DFT results

r2SCAN+rVV10 predicts that BaSr3O4 [Pm-3m] has a theoretical min. direct gap of 2.844 eV. PET-OMat-S (machine-learned potential) gives Yb4SiSe3 [P2/c] a mean atomic volume of 23.0 A^3/atom. HSE06 predicts that UFeS3 [Cmcm] (remark: doubtful: it relaxed to a cell whose proportions differ from the given one's by over 8%) has a magnetic moment per atom of 1.20 μB/atom. PBEsol gives WPt3 [R-3m] (remark: doubtful) an average electron speed at the Fermi level of 5.175 10⁵ m/s. LAK gives MnRh2In [P4/mmm] ((001)-plane biaxial strain: -2%) an electronic density of states near the Fermi level (within about 0.2 eV) of 0.277 states/eV per atom, an average electron speed at the Fermi level of 6.156 10⁵ m/s, a spin polarization near the Fermi level of 25.38 % and a highest spin moment of any atom of 3.953 μ_B. PBEsol predicts that TiWS3Se [P3m1] (at the lattice parameters of NbWS3Se) has a theoretical energy gap of 0.00 eV. PBEsol gives LaMnSiN [P4/nmm] (opposite spins on successive (110) layers) an electronic density of states near the Fermi level (within about 0.4 eV) of 0.557 states/eV per atom, a highest spin moment of any atom of 1.520 μ_B and an energy relative to the FM-initialized state of 74.73 meV per Mn atom. PBEsol predicts that MnCo2Bi3S6 [C2/m] has a magnetic moment per atom of 0.18 μB/atom. r2SCAN+SOC gives B2 CoSi a magnetic moment per atom of 0.46 μB/atom. HSE06 gives Ca4P2ClI [R-3m] a mean atomic volume of 27.8 A^3/atom. LDA+U+SOC predicts that GdHgAsO [P4/nmm] has a magnetic moment per atom of 1.74 μB/atom. BLYP predicts that MgZn3STe3 [Amm2] (+1% [100] uniaxial strain) has a direction-averaged hole mass mh (harmonic mean) of 0.268 m₀. vdW-DF-C09 gives Zr2Cr2CN3 [Imm2] (non-spin-polarized) an electronic density of states near the Fermi level (within about 0.4 eV) of 0.556 states/eV per atom. PBEsol gives Cd2Be3S3Se2 [Imm2] (remark: doubtful) a direction-averaged hole mass mh (harmonic mean) of 0.408 m₀. PBEsol gives K2ZrTiO6 [Cm] (+1.6% uniaxial strain along [100], other dimensions held) a me* of 1.42 m₀. HSEsol predicts that MgLaIrGe2 [I-4m2] has a mean atomic volume of 19.1 A^3/atom. PBEsol predicts that β-SnS [Cmcm] (+2% biaxial strain in the (010) plane) (remark: doubtful) has a me* of 0.10 m₀. In experiments on unstrained SnS (Pnma), the electron mass is 0.45 m_e (density-of-states, approximate). PET-OMat-S (machine-learned potential) gives MnAu9Cu2 [P4/mmm] a ΔEf of -0.05 eV per atom. LDA predicts that C16H8N2 [P-1] (pressure: 4 GPa) has a direction-averaged hole mass mh (harmonic mean) of 1.879 m₀. HSE06 predicts that Ga5PAs3Sb [Imm2] has a ΔEf of -0.40 eV per atom. PBEsol gives Ga6P2AsSb3 [P3m1] ((0001)-plane biaxial strain: +2%) a mean atomic volume of 25.5 A^3/atom. HSE06 gives Nb5W [P4/mmm] (remark: doubtful: it includes the strain energy of another functional's geometry) a ΔEf of -0.01 eV per atom. HSE06 predicts that In3PAs2 [Imm2] has a theoretical energy gap of 0.69 eV. When In3PAs2 (alloy, F-43m) is measured, the band gap is 0.7 eV (0 K, transmission edge and photoluminescence). HSE06 gives Ni4SiGe [Pmn21] an electronic density of states near the Fermi level (within about 0.4 eV) of 0.267 states/eV per atom.